Calculations on cubic Cs2SnI6 in Fm-3m (-0.5% (110) biaxial strain) with PBE+D3 (remark: without LO-TO splitting) yield a highest zone-center phonon of 145 cm-1.
Calculations on rhombohedral MgSnN2 in R3m (+1% (11-20) biaxial strain) with PBEsol (remark: without LO-TO splitting) yield a highest zone-center phonon of 655 cm-1.
Calculations on CaSeO4 in Cmcm with r²SCAN (remark: without LO-TO splitting) yield a highest zone-center phonon of 907 cm-1.
With SevenNet-0 (machine-learned potential), we obtain for delta-WN (+1.6% [1-100] uniaxial strain) (remark: without LO-TO splitting) a highest zone-center phonon of 308 cm-1.
Calculations on LaLu3S4 in Pm-3m with PBE (remark: without LO-TO splitting) yield a highest zone-center phonon of 343 cm-1.
With PET-MAD-S 1.6 (machine-learned potential), we obtain for K2GeWF12 in Cmmm (remark: without LO-TO splitting) a highest zone-center phonon of 772 cm-1.
With PBEsol, we obtain for orthorhombic RbAuSe in Cmcm (+3% (001) biaxial strain) (remark: without LO-TO splitting) a highest zone-center phonon of 236 cm-1.
As measured, InAs (P63mc) has a highest zone-centre phonon of 217.2 cm⁻¹ (nanostructure, 78 K, Raman scattering). Calculations on 2H-InAs (-0.5% (11-20) biaxial strain) with PET-OMat-S (machine-learned potential) (remark: without LO-TO splitting) yield a highest zone-center phonon of 201 cm-1.
With non-SCC DFTB (tight binding), we obtain for cubic Si5C3 in P-43m ((001) biaxial strain, ε_∥ = +3%, ε_⊥ = 0) (remark: without LO-TO splitting) a highest zone-center phonon of 723 cm-1.
With revPBE+D3(BJ), we obtain for HgZnSTe in R3m (at 4 GPa) (remark: without LO-TO splitting) a highest zone-center phonon of 336 cm-1.
Calculations on orthorhombic In2BP2As in Imm2 with MACE-MPA-0 (machine-learned potential) (remark: without LO-TO splitting) yield a highest zone-center phonon of 500 cm-1.
Calculations on rhombohedral GaAlN2 in R-3m with PET-MAD-S 1.6+D3(BJ) (machine-learned potential) (remark: without LO-TO splitting) yield a highest zone-center phonon of 720 cm-1.